RuMo [P-6m2, no. 187], +2.4% (0001) biaxial strain
functional: PET-OMAD-S (machine-learned potential)
mean atomic volume: 14.7 Å^3/atom

rock-salt GeSe [Fm-3m, no. 225]
functional: DFT (PBE)
mean atomic volume: 22.7 Å^3/atom
experiment: GeSe (Pnma): volume = 22.91 Å³/atom (diffraction)

Al2PAs [P-4m2, no. 115], +1% [110] uniaxial strain
functional: HSE06@PBE
calculated smallest valence-to-conduction band gap at the same k-point: 2.093 eV

MnPdAs2O7 [C2/c]
functional: PBE+U
mean atomic volume: 15.3 Å^3/atom